Formula & Space group & Case & Theory & Remark & Result & expt. \\
\hline
Nb$_{2}$Co$_{7}$(001) surface & C2/m & 5.8 Å film & GGA-PBEsol & - & average nearest-neighbor distance 2.421 angstrom; distance between the top and bottom atomic planes of the slab 4.039 angstrom; minimum nearest-neighbour distance 2.257 angstrom & - \\
zirconium trialuminide & C2/m & neutral zirconium-on-aluminum antisite (site 3 of 3), 32-atom cell & GGA-PBEsol & doubtful: it relaxed to a cell whose proportions differ from the given one's by over 8% & average DOS within approximately ±0.4 eV of the Fermi level 0.320 states/eV per atom & - \\
Sr$_{2}$Pd$_{4}$GeAs$_{3}$ & P$\bar{4}$m2 & neutral palladium vacancy (site 1 of 3), 30-atom cell & AM05 & - & average DOS within approximately ±0.4 eV of the Fermi level 0.527 states/eV per atom & - \\
ScHf$_{3}$Pt$_{2}$(110) surface & Pmc2$_{1}$ & 7.9 Å film & MS0 & - & average DOS within approximately ±0.2 eV of the Fermi level 0.886 states/eV per atom & - \\
Cd$_{3}$HgSeTe$_{3}$(010) surface & Cm & 11.3 Å film & GGA-PBEsol & - & ionisation energy 5.24 eV & - \\
NbPt2 & Immm & - & GGA-PBEsol & - & volume 15.5 Å3/atom & volume 15.60 Å³/atom (diffraction) \\
LiAuH2 & R-3m & (11-20) surface, 11.0 Å film & sX-LDA & - & calculated energy band gap 1.87 eV & - \\
Ca$_{3}$Ag$_{6}$Sn$_{4}$Si$_{2}$ & C2/m & - & HSE & - & calculated energy band gap 0.00 eV & - \\